Calculated properties

| compound | space group | system | theory | remark | result | experimental value |
|---|---|---|---|---|---|---|
| Mo2Ru3Al2Rh | Amm2 | - | PET-OMat-S (machine-learned potential) | - | volume 14.5 Å^3/atom | - |
| La3Au3SbP2H3 | R3 | - | DFT (LDA) | doubtful: the gap is so narrow that the bands may be inverted | hole conductivity effective mass (directional harmonic mean) 0.108 m₀ | - |
| CaSn2S3 | P-3m1 | - | DFT (LDA) | doubtful: the gap is so narrow that the bands may be inverted | hole conductivity effective mass (directional harmonic mean) 0.154 m₀ | - |
| Ba2AuO2F | R-3m | - | DFT-r2SCAN | doubtful: two programs disagree under PBEsol | effective mass of electrons 0.74 m₀ | - |
| LiSnBr3 | P21/m | +1.12% shear strain between [100] and [010] | DFT-HSE06 | - | calculated smallest valence-to-conduction band gap at the same k-point 3.524 eV | - |
| K2LaYO4 | P2/m | - | DFT (LDA) | - | volume 16.3 Å^3/atom | - |
| Ba2MgSb2 | Cmc2_1 | - | DFT-PBEsol | - | vt (polycrystal) 1.915 km s⁻¹; Debye temperature from elastic constants 190.1 K | - |
| MgFeO4 | Pnc2 | - | DFT-PBEsol | - | vL (polycrystal) 6.636 km s⁻¹; vt (polycrystal) 3.242 km s⁻¹; Debye temperature from elastic constants 506.4 K | - |
| TaNO | C2/m | biaxial ε∥ = -1.2%, (100) plane | r²SCAN+SOC | - | volume 13.3 Å^3/atom | unstrained TaNO (C2/m): volume = 13.51 Å³/atom (diffraction) |
| BeCaSnSiP4 | I-4 | - | MGGAC | doubtful | effective mass of electrons 0.52 m₀ | - |
| LuMoO4I | C2/m | - | BEEF-vdW | doubtful | hole conductivity effective mass (directional harmonic mean) 0.864 m₀ | - |
| HgSn2Se2Te | P3m1 | - | DFT-HSE06 | - | calculated band gap 0.00 eV | - |
| Ba2La2O2S3 | C2/m | - | MACE-MPA-0 (machine-learned potential) | - | E_form -2.58 eV/atom | - |
| Mg2Cd3Se5 | R3m | - | DFT-r2SCAN | - | calculated band gap 1.62 eV | - |
| HfTa3P4 | Pm-3m | - | DFT-PBEsol | - | E_form -0.68 eV/atom | - |
| Hf3NbCN3 | Pm-3m | - | OFR2 | - | volume 11.4 Å^3/atom | - |
| Ge4SSeTe2 | R3m | -0.5% biaxial strain in the (0001) plane | DFT-r2SCAN | - | lattice parameter a 4.005 angstrom; c 43.25 angstrom; volumetric mass density 5.444 g/cm3; mean nearest-neighbor separation 2.688 angstrom; minimum distance from Ge to its nearest neighbors 2.572 angstrom; longest Ge–neighbour distance in the first coordination sphere 3.305 angstrom | - |
| InB3N4 | P-43m | biaxial ε∥ = -1%, (111) plane | DFT-PBEsol | - | strain energy Es 2.911 meV per atom; mean in-plane stress σ∥ (positive = tensile) -5.549 GPa | - |
| Sc3Ni2Zn | P4/mmm | - | DFT-r2SCAN | - | average DOS within approximately ±0.4 eV of the Fermi level 0.648 states/eV per atom; frequency of the highest optical mode at Γ in the computed cell 264.3 cm-1 | - |
| Ge2NiF6 | P-3 | - | rVV10 | doubtful: the cell may not be fully relaxed | lattice parameter a 5.886 angstrom; c 4.216 angstrom; volumetric mass density 4.174 g/cm3; mean nearest-neighbor separation 1.993 angstrom | - |
| VNb2 | P-3m1 | - | DFT-PBEsol | without LO-TO splitting | top zone-centre optical mode 182 cm-1 | - |
| ζ-Nb2O5 | - | - | DFT (LDA) | - | calculated smallest valence-to-conduction band gap at the same k-point 2.723 eV | Nb2O5 (orthorhombic T-phase, Pbam): band gap = 3.42 eV (powder, UV-vis spectroscopy) |
| Sc2Rh3Ge | R-3m | - | OFR2 | - | calculated band gap 0.00 eV | - |
| KGaTe2 | I-42d | - | DFT-r2SCAN | - | volume 36.4 Å^3/atom | - |
| Ga2AlN3 | Imm2 | under biaxial strain of +2% in the (001) plane, other dimensions fixed | vdW-DF-cx | - | calculated smallest valence-to-conduction band gap at the same k-point 2.303 eV | Ga2AlN3 (alloy, P63mc): band gap = 4.09 eV (film, photoluminescence peak) |
| Sn3InO | Pm-3m | under biaxial strain of +2% in the (001) plane, other dimensions fixed | DFT-HSE06 | without LO-TO splitting | top zone-centre optical mode 83 cm-1 | - |
| Zn3Sn3Sb5P | Cm | - | DFT-r2SCAN | - | volume 29.8 Å^3/atom | - |
| L12 TiPd3 | Pm-3m | under biaxial strain of +2% in the (001) plane, other dimensions fixed | DFT-r2SCAN | - | lowest q = 0 optical phonon frequency ν_opt (minus sign if imaginary) 113.7 cm-1 | - |
| NaBiHf2O6 | Imm2 | +2% strain applied along the [001] axis | DFT-HSE06 | - | lowest q = 0 optical phonon frequency ν_opt (minus sign if imaginary) 33.97 cm-1 | - |
| Ba2GaAl | R3m | biaxial ε∥ = +1.5%, (0001) plane | DFT-r2SCAN | - | volume 41.7 Å^3/atom | - |
| CuGaC4PN3 | R3m | - | GAM | doubtful: it includes the strain energy of another functional's geometry | E_form 0.49 eV/atom | - |
| MgLaPtAu | R3m | - | vdW-DF-C09 | - | average DOS within approximately ±0.2 eV of the Fermi level 0.469 states/eV per atom; average vF 5.779 10⁵ m/s | - |